Simulation summary

Crystal, Space group, Case, measured, Method, Result
γ2-Mn5Al8, R3m, (10-11) surface, -, r²SCAN, surface energy 1.4 J/m2
GaY2Te, "R-3m, #166", (10-17)-oriented surface, -, r²SCAN, surface energy 0.9 J/m2
CdY5Te4, "I4/m, #87", (001)-oriented surface, -, r²SCAN+rVV10, WF 3.3 eV
PbZr4C3, "R-3m, #166", -, -, "Eliashberg theory (on r²SCAN's linear response, with PBEsol's spin-orbit correction)", "electronic heat capacity coefficient calculated with r2SCAN, after any correction for spin-orbit interaction 9.80 mJ/(mol K²); superconducting transition temperature from anisotropic Eliashberg theory in r2SCAN, including any correction for spin-orbit coupling 1.4 K; electron-phonon coupling strength 0.46; isotropic Eliashberg T_c 1.1 K; London magnetic penetration depth of the defect-free crystal (r2SCAN plus any SOC correction) 60 nm; r2SCAN superconducting coherence length in the clean limit, including any spin-orbit correction 438 nm"
α-dibismuth tritelluride, -, -, "electronic permittivity 50 (single crystal, along c, infrared optics)", r²SCAN, r2SCAN-calculated ε_inf 20.32
Sn2Sc2O7, "P21/c, #14", -, -, r²SCAN, ρ 4.82 g/cm^3; ΔE vs. competing phases 172 meV/atom; atomisation energy per atom 5.73 eV atom⁻¹
Fe11Si5, Pm-3m, -, -, r²SCAN, average volume per atom 11 A^3/atom
Mg2C3 (dimagnesium tricarbide), "C2/m, #12", -, -, HSE06, computed band gap E_g 2.3 eV
Bi3PbIn4, "I4/mcm, #140", (114)-oriented surface, -, r²SCAN, WF 4.1 eV
SrAs2O6, P-31m, -, -, r²SCAN+rVV10, formation energy from the elements -2.0 eV atom⁻¹
LaCuOTe (lanthanum copper oxytelluride), "P4/nmm, #129", -, -, HSE06, HSE06 conduction-band complexity factor 1.4; smallest principal electron effective mass (HSE06) 0.29 m_e; HSE06 electron effective mass along the heaviest direction 1.59 m_e; minimum vertical separation between the two lowest conduction bands near the CBM (HSE06) 0.46 eV; assured N_v*K* for electrons (HSE06) 1.4; assured electron DOS mass m_de calculated with the HSE06 hybrid functional 0.49 m_e
SnSc3C, "Pm-3m, #221", -, -, r²SCAN, average volume per atom 19 A^3/atom